DFT results

At the PET-OMat-S (machine-learned potential) level, ordered PrAgZn0.5Hg0.5Ga2 in C222 shows a formation energy per atom of -0.43 eV atom⁻¹.
At the HSE06 level, BaScCuS3 in Cmcm shows a calculated smallest direct gap of 1.999 eV. Experiment gives it an optical gap of 2.06 eV (at an unstated temperature, by diffuse reflectance, on a powder).
According to WC, AlYPAs in P3m1 has a calculated smallest direct gap of 1.347 eV.
According to HSE06+D3(BJ), 3R-niobium disulphide in R3m ((0001)-plane biaxial strain: -0.5%) has a calculated band gap E_g of 0.00 eV. Measurements on unstrained NbS2 (P63/mmc) find a band gap of 0 eV (a metal, no gap).
At the r2SCAN+rVV10 level, PtMoS3Te in P3m1 shows a mean atomic volume of 20.6 Å³/atom.
At the HSE06 level, ordered Mg0.25Cd0.75Se0.25Te0.75 in P3m1 (remark: without LO-TO splitting) shows a highest Γ-point phonon frequency of 264 cm-1.
According to mBEEF, Ag3CdPt6 in Pm (+2.25% (010) biaxial strain, out-of-plane dimension fixed) has an electronic DOS in a window of about ±0.2 eV centered on the Fermi energy of 0.634 states/eV per atom.
According to HSE06, L12 AuPd3 (remark: doubtful: it includes the strain energy of another functional's geometry) has a formation energy per atom of -0.08 eV atom⁻¹.
At the PET-OMat-S (machine-learned potential) level, AgBa2 in Amm2 shows a Hill-averaged shear modulus G_H of 7.28 GPa, a polycrystalline Young's modulus (Hill) of 18.49 GPa, a Poisson's ratio (Hill) of 0.269, a polycrystalline P-wave velocity of 2.303 km s⁻¹, a polycrystalline transverse sound velocity of 1.294 km s⁻¹ and a θ_D from elastic constants of 117.4 K.
At the optB88-vdW level, CN in Pnnm ((010)-plane biaxial strain: -4.5%) shows a calculated smallest direct gap of 4.736 eV.
According to r2SCAN+D3(BJ), ordered ZnS0.4Se0.4Te0.2 in R3m has a formation energy per atom of -0.80 eV atom⁻¹.
At the PBEsol level, Nb2CSb MAX phase in P6_3/mmc shows a bulk modulus of 190 GPa.
At the r2SCAN level, GaSiIO6 in P312 shows a m_h* (harmonic average over directions) of 0.880 m₀.
According to HISS, C15 Cr2Nb has a mean atomic volume of 13.4 Å³/atom. When it is measured, the volume is 14.13 Å³/atom (diffraction).
According to r2SCAN, Zn2YGe in P4/mmm has a unit-cell edge length a of 4.121 angstrom, a lattice constant c of 4.386 angstrom, a mass per unit volume of 6.517 g cm⁻³, a mean NN distance of 2.914 angstrom, a smallest first-neighbour distance of germanium of 2.914 angstrom and a longest Ge bond length in the first coordination shell of 3.009 angstrom.
At the MACE-MPA-0 (machine-learned potential) level, ZnAu2Sb in R3m shows a bulk modulus of 76 GPa.
At the HSE06+D3 level, RuHfI6 in P-31m shows a unit-cell edge length a of 7.359 angstrom, a lattice constant c of 6.471 angstrom, a mass per unit volume of 5.696 g cm⁻³, a mean NN distance of 2.726 angstrom, a smallest first-neighbour distance of ruthenium of 2.714 angstrom and a longest Ru bond length in the first coordination shell of 2.714 angstrom.
According to PBEsol, ordered LiMg0.5Cd0.5Bi in P-4m2 has a mean atomic volume of 26.0 Å³/atom.
At the r2SCAN0 level, wurtzite ZnTe in P63mc (-1.5% uniaxial strain along [11-20]) shows a calculated band gap E_g of 3.18 eV. As measured, ZnTe (P63mc) has a band gap of 2.3 eV (nanostructure, micro-photoluminescence of single nanowires at room temperature).
At the r2SCAN level, HfBa2S2Se2 in I4/mmm ((001)-plane biaxial strain: -1.2%) shows an E(ε) − E(0) of 3.876 meV atom⁻¹ and a mean in-plane stress (negative in compression) of -1.841 GPa.
According to r2SCAN, In3Ru in P4_2/mnm (+2% (110) biaxial strain, out-of-plane dimension fixed) has a lowest q = 0 optical phonon frequency ν_opt (minus sign if imaginary) of 46.09 cm-1.
According to PET-OMat-S+D3(BJ) (machine-learned potential), InGa5AlSb7 in R3m has a formation energy per atom of -0.06 eV atom⁻¹.
According to r2SCAN, In3Se2S2 in C2/m has an average distance d_avg from In to the 6 nearest atoms of 2.752 angstrom.
At the r2SCAN level, CaCo2Si2 in I4/mmm (+2.4% biaxial strain in the (001) plane) (remark: without LO-TO splitting) shows a highest Γ-point phonon frequency of 376 cm-1.